Computed values

r²SCAN+U gives FeNiKF$_6$ (R$\bar{3}$m) a crystallographic density D$_x$ of 3.61 g/cc.

r2SCAN gives rhombohedral TiBaO$_3$ (R3m) a crystallographic density D$_x$ of 5.94 g/cc, a decomposition energy ΔE$_d$ (compound minus competing phases) of -40 meV per atom and a cohesive energy E$_c$ of 6.44 eV per atom. Experiment gives TiBaO3 (P4mm) a density of 6.017 g/cm³ (theoretical (fully dense) density).

r2SCAN gives IrPSe (Pca2$_1$) a computed band-gap energy of 1.6 eV.

r²SCAN+rVV10 predicts that BiBaCs (P$\bar{6}$2m) has a crystallographic density D$_x$ of 5.47 g/cc, a decomposition energy ΔE$_d$ (compound minus competing phases) of 85 meV per atom and a cohesive energy E$_c$ of 2.70 eV per atom.

HSE06 predicts that Pb$_2$SeS (R$\bar{3}$m) has a computed direct gap E$_g$^dir of 0.76 eV. Experiment gives PbS0.5Se0.5 (alloy, Fm-3m) a band gap of 0.33 eV (300 K).

r2SCAN predicts that ThReOsP2 (I-4m2) has a formation energy per atom of -0.8 eV per atom.

r2SCAN gives Ti3NiSi3 (C2/m) a net spin moment of 0.0 μ_B/atom.

r²SCAN+rVV10 gives BeNaP (P6$_3$/mmc) a crystallographic density D$_x$ of 2.06 g/cc, a decomposition energy ΔE$_d$ (compound minus competing phases) of -112 meV per atom and a cohesive energy E$_c$ of 3.44 eV per atom.

r2SCAN predicts that CsCuVSe3 (Cmc21) (remark: the magnetic order is undecided) has a net spin moment of 0.2 μ_B/atom.

r2SCAN predicts that KMg(CO$_3$)(HCO$_3$)·H$_2$O (P1) has a net spin moment of 0.0 μ_B/atom.

r²SCAN+D4 with independent particles and HSE06's gap predicts that P$_4$S$_5$ (P2$_1$/m) (gap: HSE06, wavelength: 589, thickness: 500) has an ion-clamped dielectric constant within the independent-particle approximation (IPA) of 6.03.

r2SCAN predicts that Pt$_4$RhCe$_2$Si$_3$ (Ibam) has a crystallographic density D$_x$ of 11.50 g/cc, a decomposition energy ΔE$_d$ (compound minus competing phases) of 6 meV per atom, a cohesive energy E$_c$ of 6.16 eV per atom and a D(E$_F$) of 0.60 per eV per atom.

r2SCAN gives Rb2PdI4 (I4/mmm) a crystallographic density D$_x$ of 4.01 g/cc, a decomposition energy ΔE$_d$ (compound minus competing phases) of 5 meV per atom and a cohesive energy E$_c$ of 2.63 eV per atom.

r2SCAN predicts that NaZnPO4 (Imma) has a net spin moment of 0.0 μ_B/atom.

PBE gives WZn$_3$N$_4$ (Pmn2$_1$) a net spin moment of 0.0 μ_B/atom.

r²SCAN+U gives Na4FeO2F3 (P3m1) a formation energy per atom of -2.5 eV per atom.

DD-r²SCANH gives anhydrite III (CaSO$_4$) (P6$_2$22) a computed band-gap energy of 10.4 eV.

r²SCAN+U gives Cs2WO4 (Pnma) (no spin) a crystallographic density D$_x$ of 5.17 g/cc.

HSEsol predicts that RbAuTe (P63/mmc) has a computed band-gap energy of 0.0 eV.

PBE0 predicts that vaterite CaCO$_3$ (Ama2 model) has a computed band-gap energy of 7.4 eV.

r²SCAN+rVV10 gives CsAuI2 (I-42m) a net spin moment of 0.0 μ_B/atom.

HSE06 gives BeK$_4$As$_2$ (R$\bar{3}$m) a computed direct gap E$_g$^dir of 1.57 eV.

r²SCAN+rVV10 predicts that Tl$_3$Ag$_3$P$_2$ (R$\bar{3}$m) has a bulk modulus K of 41 GPa.

PBE gives Ti2BS (P63/mmc) (no spin) a formation energy per atom of -1.1 eV per atom.